| compound | symmetry | case | method | cell volume per atom [Å3/atom] | measured |
|---|---|---|---|---|---|
| La₂Ag₃Cu₃Al₄ | Amm2, orthorhombic | - | PET-OMAD-S (machine-learned potential) | 18.0 | - |
| LiF | Fm-3m | +0.8% uniaxial strain along [001] | PET-OMat-S (machine-learned potential) | 8.4 | unstrained LiF (Fm-3m): volume = 8.17 Å³/atom (diffraction) |
| SnSi₃O₈ | Fmm2, orthorhombic | at 2 GPa | WC | 19.7 | - |
| TiTaRe₂ | Pmmm, orthorhombic | - | GGA-PBEsol | 15.3 | - |
| fluorite-type CoSi₂ | Fm3̄m, cubic | at 2 GPa | GGA-PBEsol | 12.5 | CoSi2 (Fm-3m) at ambient pressure: volume = 12.87 Å³/atom (diffraction) |
| Pb₂ZrTiO₆ | Pmm2, orthorhombic | - | r²SCAN | 13.8 | - |
| Ta₃Ru₂Rh₂Co₅ | Pmm2, orthorhombic | -1.5% biaxial strain in the (001) plane | MACE-MPA-0 (machine-learned potential) | 13.2 | - |
| Hf₂Zr₂Si₃Ge | Pm, monoclinic | +1.2% biaxial strain in the (001) plane | PET-MAD-S 1.6 (machine-learned potential) | 17.8 | - |
| InGaAlP₃ | P3m1, trigonal | - | PET-OMAD-S (machine-learned potential) | 21.9 | - |
| Hf₄Ni₄Si₇ | I4/mmm, tetragonal | - | GGA-PBE | 14.1 | - |
| Hf₃Al₃C₅ | P6₃/mmc, hexagonal | at 2 GPa | GGA-PBE | 11.9 | - |
| BaSnP₂O₈ | C2/m, monoclinic | -4.5% uniaxial strain along [010] | vdW-DF-C09 | 13.6 | unstrained BaSnP2O8 (C2/m): volume = 14.13 Å³/atom (293 K, diffraction) |
| alpha-CsPbI₃ | Pm3̄m, cubic | - | PET-OMAD-S (machine-learned potential) | 48.7 | CsPbI3 (Pnma): volume = 44.51 Å³/atom (295 K, diffraction) |
| LiSbS2 | R-3m | +1% uniaxial strain along [11-20] | GGA-PBEsol | 19.9 | - |
| InGa₂Sb₂As | P3m1, trigonal | at 6 GPa | GGA-PBEsol | 26.0 | - |
| Cd2SeTe | P3m1 | - | GGA-PBE | 33.0 | - |